{"compound": "CsZnAlP2", "space_group": "C2/m", "method": "HSEsol", "theoretical band gap [eV]": 2.0}
{"compound": "Ta3Co4Al", "space_group": "P4/mmm", "method": "EAM (force field)", "elastic constant C44 [GPa]": 108.4, "Poisson's ratio (Hill average)": 0.396, "longitudinal speed of sound in a polycrystal [km/s]": 4.186, "transverse speed of sound in a polycrystal [km/s]": 1.735, "elastic Debye temperature [K]": 244.1}
{"compound": "C22F14", "space_group": "P21/c", "system": "biaxial ε∥ = -1%, (010) plane", "method": "rVV10", "volume [Å³ per atom]": 11, "experiment": "unstrained C22F14 (P21/c): volume = 11.07 Å³/atom (173 K, diffraction)"}
{"compound": "TaRhNi4", "space_group": "F-43m", "system": "biaxial ε∥ = +1%, (111) plane", "method": "DFT (r2SCAN)", "lattice constant a [Å]": 6.613, "density [g/cm³]": 11.91, "mean distance to the nearest neighbour [Å]": 2.450, "shortest distance from Ta to its first shell of neighbours [Å]": 2.727, "longest distance from Ta to its first shell of neighbours [Å]": 2.879, "strain normal to the (111) plane [%]": -0.811}
{"compound": "GdBi2O4Cl", "space_group": "P4/mmm", "system": "biaxial ε∥ = -3%, (001) plane", "method": "hybrid DFT (HSE06)", "largest spin moment on one atom [μB]": 6.890, "energy relative to the unstrained cell [meV/atom]": 24.84, "mean in-plane stress, positive in tension [GPa]": -8.053}
{"compound": "Pd5PbSb", "space_group": "P4/mmm", "method": "hybrid DFT (HSE06)", "density of states within about 0.2 eV of the Fermi level [states/eV per atom]": 0.287}
{"compound": "K3AlF6", "space_group": "R-3", "method": "DSH", "theoretical smallest direct gap [eV]": 13.14}
{"compound": "Nb2Se3", "space_group": "P21/m", "system": "biaxial ε∥ = +3.6%, (100) plane", "method": "GFN1-xTB (tight binding)", "volume [Å³ per atom]": 19, "experiment": "unstrained Nb2Se3 (P21/m): volume = 20.02 Å³/atom (diffraction)"}
{"compound": "BaLaS2Br", "space_group": "P4/nmm", "method": "PET-MAD-S 1.6 (machine-learned potential)", "lowest optical phonon at the zone centre (negative if imaginary) [cm⁻¹]": 33.52}
{"compound": "MnPt3O6", "space_group": "Cmmm", "method": "DFT (r2SCAN)", "remark": "not the ground state", "net moment [μB per atom]": 0.5}
{"compound": "In2O2Te", "space_group": "I4/mmm", "method": "hybrid DFT (HSE06)", "remark": "without LO-TO splitting", "top optical phonon [cm⁻¹]": 560}
{"compound": "RbK4LiAs2", "space_group": "R-3m", "method": "hybrid DFT (HSE06)", "remark": "doubtful", "hole mass (harmonic mean over directions) [m_e]": 1.227}
{"compound": "Zr2RuCo", "space_group": "R-3m", "method": "DFT (PBEsol)", "remark": "not the ground state", "theoretical band gap [eV]": 0.0}
{"compound": "LaOs2Ge2", "space_group": "I4/mmm", "method": "DFT (PBEsol)", "density of states within about 0.2 eV of the Fermi level [states/eV per atom]": 0.542, "shear modulus (Hill average) [GPa]": 68.05, "Young's modulus (Hill average) [GPa]": 176.8, "elastic constant C11 [GPa]": 235.8, "elastic constant C12 [GPa]": 98.06, "elastic constant C13 [GPa]": 110.6}
{"compound": "Rh2RuAl4", "space_group": "R3m", "method": "optB86b-vdW", "remark": "doubtful: the average over energy may be far from the value at the Fermi level itself, and can even change the other way", "density of states within about 0.2 eV of the Fermi level [states/eV per atom]": 0.634}
{"compound": "MgZr4N5", "space_group": "I4/m", "method": "DFT (PBEsol)", "density of states within about 0.2 eV of the Fermi level [states/eV per atom]": 0.224}
{"compound": "3R-Lu2CCl2", "system": "[1-100] axis strained uniaxially by +1%", "method": "r2SCAN+D3(BJ)", "mean transverse strain [%]": -0.230}
{"compound": "TiV2NbO8", "space_group": "P2/m", "system": "under 2.5 GPa", "method": "LAK", "density of states within about 0.4 eV of the Fermi level [states/eV per atom]": 0.303, "spin polarisation near the Fermi level [%]": 94.75, "largest spin moment on one atom [μB]": 1.436}
{"compound": "AlGa2N3", "space_group": "P-3m1", "method": "rev-vdW-DF2", "energy of formation [eV per atom]": -0.4}
{"compound": "Ca4SiGe3", "space_group": "Cm", "system": "on the lattice of Sr4SiGe3", "method": "BEEF-vdW", "theoretical band gap [eV]": 0.0}
{"compound": "Ti2VS2Se4", "space_group": "P3m1", "method": "rev-vdW-DF2", "energy of formation [eV per atom]": -1.0}
{"compound": "YAuSTe", "space_group": "R-3m", "system": "in the LaAuSTe lattice", "method": "r2SCAN+D3(BJ)", "density of states within about 0.2 eV of the Fermi level [states/eV per atom]": 0.021}
{"compound": "CaTiO3", "space_group": "P4mm", "method": "DFT (PBEsol)", "density [g/cm³]": 3.886, "mean distance to the nearest neighbour [Å]": 1.966, "lattice constant a [Å]": 3.801, "lattice constant c [Å]": 4.021, "mean distance from the Ca site to its 12 nearest neighbours [Å]": 2.770, "experiment": "CaTiO3 (perovskite, orthorhombic (Pcmn), Pnma): density = 4.0439 g/cm³ (298 K, X-ray diffraction)"}
{"compound": "La3In4Ge2", "space_group": "C2/m", "system": "biaxial ε∥ = -1.5%, (001) plane", "method": "hybrid DFT (HSE06)", "theoretical band gap [eV]": 0.0}